Simulation summary

Within r²SCAN+rVV10, Na3ScBr6 (space group R-3) is found to have a density of 3.46 g/cm³, an energy above competing phases of 27 meV/atom and a cohesive energy of 3.48 eV/atom. RbPb2Cl5 (space group I4/mcm, no. 140) was studied in r²SCAN+rVV10, where its formation energy equals -1.69 eV/atom. Within DFT (PBE), the (11-20) surface of RbPt (space group P63/mmc) (remark: perhaps lowered by a distortion) is found to have a surface energy of 0.31 J/m2. Within VASP (PBE), a 2H-BN drift region with a thickness of 10 µm and a doping level of 2 × 10¹⁵ cm⁻³ (remark: an upper limit) is found to have a log10 of the tunnelling current at breakdown of -20 A/cm². Within r2SCAN meta-GGA, the (101) BaY2PtO5 surface (space group P4/mbm, no. 127) is found to have an ionization potential of 4.33 eV. Within DFT (PBE), La3ThPO5 (space group P3m1, no. 156) is found to have a formation energy of -3.13 eV/atom. La2SbI2 (space group R-3m, no. 166) was studied in rev-vdW-DF2, where its magnetic moment equals 0.00 μB/atom. Within r2SCAN meta-GGA, CaAl2O(BO3)2 (space group R-3c) is found to have a formation energy of -3.07 eV/atom. Within optB86b-vdW, ZrI (space group R-3m, no. 166) is found to have a density of 6.27 g/cm³, an energy above competing phases of 52 meV/atom and a states at Fermi level of 0.20 per eV per atom. an In4AsP3 film of thickness 1.06 µm and doping density 3 × 10^16 cm^-3 was studied in VASP (mBJ), where its breakdown voltage equals 41.7 V, its log10 of the tunnelling current at breakdown equals -8.36 A/cm², its electrons' drift velocity at breakdown equals 0.498 10⁷ cm/s and its field at which holes ionise 10⁴ times per cm equals 0.404 MV/cm. mixed Cl/F-terminated Si(111) (Cl:F = 2:1) was studied in VASP (PBE), where its grafting energy equals -0.672 eV per site, its ionisation potential equals 5.97 eV and its electron affinity equals 5.39 eV. Nb3V2Si3 (space group P63/mcm) was studied in PBEsol, harmonic, where its lowest optical phonon at Γ (negative if imaginary) by PBEsol equals 13 cm⁻¹, its highest phonon at Γ without the LO shift by PBEsol equals 416 cm⁻¹, its lowest phonon among the waves that double the cell (negative if imaginary) by PBEsol equals -37 cm⁻¹, its most imaginary phonon (negative, or 0 if there is none) by PBEsol equals -37 cm⁻¹ and its top of the phonon spectrum by PBEsol equals 424 cm⁻¹. Within our DFT code (PBE-D4), Mg2(terephthalate)(terephthalate)(tetrazine) is found to have a binding of CF4 of 20.1 kJ/mol, a binding of CHF3 of 35.0 kJ/mol, a largest sphere that fits of 9.22 Å and a largest sphere that passes of 7.2 Å. Within r²SCAN+rVV10, TlInCl6 (space group P312, no. 149) is found to have a formation energy of -1.20 eV/atom. Within r2SCAN meta-GGA, the (010) NaNdTi2O6 surface (space group Pmn21, no. 31) (remark: 4f levels left out) is found to have an ionization potential of 6.93 eV. Measurements on TlI (Cmcm) find a band gap of 2.87 eV (single crystal, 2 K, polarised reflectance). Within HSE06 hybrid DFT, CsCl-type TlI is found to have a calculated least direct gap of 2.57 eV.